DFT results

Calculations on scandium nickel platinum antimonide (Sc4NiPt3Sb4) (P-43m) with r2SCAN meta-GGA yield a reciprocal of the direction-averaged inverse hole effective mass of 0.241 m₀, a G_H of 62.82 GPa, a Young's modulus E in the Hill approximation of 160.5 GPa, a frequency of the highest optical mode at Γ in the computed cell of 266.5 cm⁻¹, an energy of mixing ΔE_mix (reference states: ScPtSb and ScNiSb, both in space group F-43m) of 9.856 meV per atom and a Poisson's ratio (Hill) of 0.278.

With r2SCAN meta-GGA, we obtain for indium aluminum phosphide (In3AlP2) (Ibam) a density of states N(E) averaged over approximately E_F ± 0.4 eV of 0.251 states/eV per atom.

Calculations on manganese arsenide (Mn2As) (P4/nmm) with HSE06 hybrid DFT yield a total magnetic moment per atom of 2.94 μB per atom.

Calculations on gadolinium vanadium oxide (GdVO4) (I4_1/amd) with PBEsol+SOC yield a total magnetic moment per atom of 1.16 μB per atom.

With PET-OMat-S (machine-learned potential), we obtain for Ba3FeBi2O9 (P-3m1) a wavenumber of the lowest-lying optical phonon at the Brillouin zone centre (negative if imaginary) of 56.04 cm⁻¹.

With PBEsol+DMFT, we obtain for sodium molybdenum chloride (NaMoCl6) (R-3) (+1% uniaxial strain along [0001]) a largest long-lived d-shell local moment in the paramagnetic state of 0.902 μB, a largest unscreened (instantaneous) d-shell local moment of 1.812 μB and a quasi-particle mass in units of the bare band mass of 1.749.

With HSE06 hybrid DFT, we obtain for the Mo-Ir-Ni compound Mo2IrNi (Pmmm) an average volume per atom of 13.7 Å³ per atom.

Calculations on Ag2CaO4 (I41/a) with GW (G₀W₀@r2SCAN) yield a computed smallest direct gap of 2.393 eV.

Calculations on anti-B-sesquioxide-type Mg3N2 (C2/m) with r2SCAN meta-GGA yield a mean first-shell distance at the Mg site of 2.209 Å.

With HSE06 hybrid DFT, we obtain for B2 ZnMn (on the lattice of MnAl) a computed energy band gap of 0.00 eV.

Calculations on Y2AlC (R-3m) with DFT (PBEsol) yield an average volume per atom of 21.1 Å³ per atom.

Calculations on ZnSiN2 (R-3m) with PET-OMat-S (machine-learned potential) yield a C44 of 24.28 GPa, a Poisson's ratio (Hill) of 0.342, a speed of sound (longitudinal, polycrystalline) of 7.530 km s⁻¹, a transverse sound velocity v_t of the polycrystalline aggregate of 3.694 km s⁻¹ and a Debye characteristic temperature from elastic data of 598.4 K.

Calculations on SnGe2SiO8 (C2/m) with TASK yield a computed smallest direct gap of 3.538 eV.

Calculations on strontium lead sulfide (Sr2PbS3) (P-3m1) with PET-OMat-S (machine-learned potential) yield a C44 of 39.28 GPa, a Poisson's ratio (Hill) of 0.241, a speed of sound (longitudinal, polycrystalline) of 4.322 km s⁻¹, a transverse sound velocity v_t of the polycrystalline aggregate of 2.525 km s⁻¹ and a Debye characteristic temperature from elastic data of 275.5 K.

Calculations on Heusler MnCo2Sb (Fm-3m) with HSE06 hybrid DFT yield an average volume per atom of 13.4 Å³ per atom.

Calculations on strontium ruthenium hydride (Sr2RuH6) (Fm-3m) (+3% biaxial strain in the (001) plane) with DFT (PBEsol) yield a computed energy band gap of 2.09 eV.

Calculations on VPd (P4/mmm) with rMS-RPBEl yield an average volume per atom of 13.9 Å³ per atom.

Calculations on the Ti-Mo-Pt compound Ti3Mo2Pt (P4/mmm) (at 6 GPa) with r2SCAN meta-GGA yield a unit-cell parameter a of 3.144 Å, a unit-cell parameter c of 9.226 Å, a ρ_calc of 9.664 g cm⁻³, a mean NN distance of 2.690 Å, a shortest Ti–neighbor distance in the first coordination shell of 2.677 Å and a maximum distance from Ti to its first-shell neighbors of 3.144 Å.

Calculations on In3P2As (P-3m1) with GFN1-xTB (tight binding) yield a bulk modulus B_0 of 97 GPa.

With HSE06 hybrid DFT, we obtain for lithium copper titanium sulfide (Li2Cu2TiS4) (I-42m) a computed smallest direct gap of 2.933 eV.

With GAM, we obtain for CsRb4AgO2Te (P4/mmm) an average volume per atom of 37.8 Å³ per atom.

With HSE06 hybrid DFT, we obtain for hafnium sulfide (HfS) (P6_3/mmc) (on the lattice of TiS) a density of states N(E) averaged over approximately E_F ± 0.2 eV of 0.286 states/eV per atom and a mean carrier speed at the Fermi energy of 5.177 10⁵ m/s.

Calculations on the La-Ag-Zn-Al compound LaAgZnAl2 (Imm2) with r2SCAN meta-GGA yield an e-ph coupling constant of 0.378 and an electron mean free path (EMFP) at room temperature of 8.551 nm.

Calculations on Au2Ni4MnMgN2 (I4/mmm) (-3% biaxial strain in the (100) plane, other dimensions held) with vdW-DF-cx (remark: not the ground state) yield a total magnetic moment per atom of 0.35 μB per atom.

Calculations on the Pd-Al compound PdAl (P2_13) (+2% biaxial strain in the (001) plane) with r2SCAN meta-GGA yield a ρ_calc of 7.522 g cm⁻³, a mean NN distance of 2.555 Å, a shortest Al–neighbor distance in the first coordination shell of 2.555 Å, a maximum distance from Al to its first-shell neighbors of 2.701 Å and a perpendicular strain ε_⊥ along the (001) normal of -1.630 %. When unstrained PdAl (rhombohedral, R-3) is measured, the density is 7.75 g/cm³ (298 K, X-ray density, X-ray diffraction).

With HSE06 hybrid DFT, we obtain for mazorite (Ba3P2O8) a computed energy band gap of 7.04 eV.

Calculations on Ag2Au (I4/mmm) (on the lattice of Pd2Au) with HSE06 hybrid DFT (remark: without LO-TO splitting) yield a highest phonon wavenumber at q = 0 (without LO–TO splitting) of 189 cm⁻¹.

With MACE-MPA-0 (machine-learned potential), we obtain for wurtzite InP (+0.5% uniaxial strain along [1-100]) an average volume per atom of 26.7 Å³ per atom. As measured, unstrained InP (F-43m) has a volume of 25.27 Å³/atom (diffraction).

With MACE-MPA-0 (machine-learned potential), we obtain for tantalum niobium tungsten carbide (TaNbW2C2) (P3m1) a G_H of 89.22 GPa, a Young's modulus E in the Hill approximation of 241.6 GPa, a C11 of 427.4 GPa, a C12 of 181.1 GPa, a C13 of 201.2 GPa and a C33 of 468.1 GPa.

With GFN1-xTB (tight binding), we obtain for In5P4Sb (I-4m2) (-2% biaxial strain in the (001) plane) a wavenumber of the lowest-lying optical phonon at the Brillouin zone centre (negative if imaginary) of -25.62 cm⁻¹.

With DFT (PBEsol), we obtain for zinc telluride (ZnTe) (F-43m) an average volume per atom of 27.9 Å³ per atom. In the lab, it shows a volume of 28.08 Å³/atom (diffraction).

Calculations on AuPS2 (Pm) with rVV10 yield an average volume per atom of 22.8 Å³ per atom.